Computed values

Formula & Symmetry & System & Theory & Remark & Result & experiment \\
\hline
YCo$_2$Ni$_2$B & C222, #21 & - & DFT (PBEsol) & - & average distance between Co and its 2 nearest neighbours 2.021 Å & - \\
rock-salt ScN & Fm-3m & S substituting for N, 1 in 16 & vdW-DF-cx & - & computed E$_{LUMO}$ − E$_{HOMO}$ 0.000 eV & - \\
Zn$_2$NCl & P3m1, #156 & two-dimensional (2D) nanosheet, 3 layers & PET-OMAD-S+D3(BJ) (machine-learned potential) & - & cleavage energy 0.50 J/m^2 & - \\
Sn$_3$GeSi$_2$(010) surface & Imm2, #44 & 6.5 Å film, hydrogen-capped & revPBE & - & EA 3.73 eV & - \\
TiTaRe$_2$(110) surface & Fm$\bar{3}$m, #225 & 4.5 Å film & DFT-LDA & - & work function φ 4.86 eV & - \\
rock-salt ZnO(001) surface & Fm$\bar{3}$m, #225 & 12.8 Å film & WC & - & ionisation energy 5.19 eV & ZnO (P63mc): ionisation energy = 8 eV (approximate) \\
HgMgS2 & P4/mmm & - & DFT (PBE) & - & DOS within ~0.2 eV of E$_F$ 0.215 states/eV per atom; avg. Fermi velocity v$_F$ 5.548 10⁵ m/s & - \\
ordered Sn$_{0.5}$Ge$_{0.5}$Se$_{0.25}$Te$_{0.75}$ & Pm, #6 & substitutional Bi on the Sn site (8-fold site), 1 in 8 & PET-OMat-S (machine-learned potential) & doubtful: it includes the strain energy of another functional's geometry & substitutional energy 0.59 eV & - \\
Mg2SSe & P4/mmm & (110) surface, 10.6 Å film & r2SCAN meta-GGA & - & computed energy gap 3.08 eV & - \\
CuSiO$_3$ & Pmma, #51 & two-dimensional (2D) nanosheet, 1 layer & PBE+D3(BJ) & not the ground state & ionisation energy 6.16 eV & - \\
ordered W$_{0.5}$Mo$_{0.5}$S$_2$ & Pm, #6 & two-dimensional (2D) nanosheet, 2 layers & DFT-LDA & doubtful & EA 4.44 eV & - \\
HfZrO4 & Pc & - & HSEsol & - & computed maximum gap around the Fermi energy 5.569 eV; computed E$_{LUMO}$ − E$_{HOMO}$ 5.569 eV & - \\
LiNiOS & P3m1 & (11-20) surface, 6.0 Å film & DFT (PBEsol) & - & nearest-neighbor distance averaged over all atoms 1.926 Å; film thickness (nucleus to nucleus) 5.336 Å; shortest interatomic distance 1.851 Å & - \\
ordered Sc$_{0.6}$In$_{0.4}$N & C2/m, #12 & - & DFT (PBEsol) & - & unit cell dimension a 10.57 Å; lattice parameter b 3.229 Å; c lattice constant 7.876 Å; crystallographic density D$_x$ 6.160 g/cm3; nearest-neighbor distance averaged over all atoms 2.231 Å; β angle of the conventional unit cell 119.4 deg & - \\
YCl & R$\bar{3}$m, #166 & two-dimensional (2D) nanosheet, 1 layer & r2SCAN+D3(BJ) & - & work function φ 4.66 eV & - \\
Sc$_3$C$_2$F(11$\bar{2}$0) surface & P$\bar{3}$m1, #164 & 9.9 Å film & rSCAN & - & ionisation energy 3.46 eV & - \\
Ge$_2$SiC(100) surface & Pmn2$_1$, #31 & 4.6 Å film & r2SCAN+SOC & - & work function φ 4.93 eV & - \\
SnC$_3$O$_8$ & C2, #5 & substitutional Al on the C site (site 1 of 2), 1 in 6 & DFT (PBEsol) & - & unit cell dimension a 6.051 Å; lattice parameter b 6.256 Å; c lattice constant 6.439 Å; average nearest-neighbor distance at the 4-coordinate dopant site 1.816 Å; ΔV/V (per-atom volumes) 6.195 % & - \\
NbC(110) surface & F$\bar{4}$3m, #216 & 3.4 Å film & PW91 & - & computed energy gap 0.00 eV & bulk NbC (phase not stated): band gap = 0 eV (a metal, no gap) \\
TaC & F-43m & - & PET-MAD-S 1.6 (machine-learned potential) & - & mean atomic volume 14.0 A^3/atom & TaC (Fm-3m): volume = 11.04 Å³/atom (diffraction) \\
ordered PtS$_{0.5}$SeTe$_{0.5}$ & P3m1, #156 & - & r2SCAN meta-GGA & doubtful & DOS within ~0.4 eV of E$_F$ 0.234 states/eV per atom & - \\
ZnAg3 & P63/mmc & neutral Zn-on-Ag antisite, 24-atom cell, Ag-rich & r2SCAN meta-GGA & - & formation energy 0.03 eV & - \\
YSc$_3$InN$_5$ & Cm, #8 & - & DFT (PBEsol) & - & unit cell dimension a 10.69 Å; lattice parameter b 3.254 Å; c lattice constant 7.963 Å & - \\
BaCaRu2O6 & Fm-3m & - & MACE-MPA-0 (machine-learned potential) & - & elastic-constant Debye temperature T$_D$ 432.5 K & - \\